DFT results

Crystal  Space group  Case  measured  Theory  Remark  Calculated electronic band gap [eV]
SrIn<sub>2</sub>Ag<sub>3</sub> intermetallic  P6/mmm  -  -  HSE06  -  0.00
Sb3 Sc1 Se2 Te4  R3m  -  -  rVV10  -  0.20
sodium thallium telluride NaTlTe<sub>2</sub>  P-6m2  -  -  HSE06  doubtful  0.55
indium bismuth oxide InBiO<sub>4</sub>  C2/c  -  -  r2SCAN+rVV10  doubtful: the gap is so narrow that the bands may be crossed or inverted  0.08
WZ AlAs  -  -1.2% strain applied along the [0001] axis  unstrained AlAs (zincblende, F-43m): band gap = 2.15 eV (298 K)  HSE06  -  2.39
FeCoNi<sub>3</sub> intermetallic  Cm  -  -  HSE06  doubtful: the cell isn't fully relaxed  0.00
Zr<sub>2</sub>TiAu intermetallic  P4/mmm  (100) in-plane biaxial strain of -1.6%  -  HSE06  -  0.00
wurtzite CdTe  P63mc  +1% uniaxial strain along [0001], other dimensions held  CdTe (P63mc): band gap = 1.47 eV (film, UV-Vis absorption)  sX-LDA  -  1.30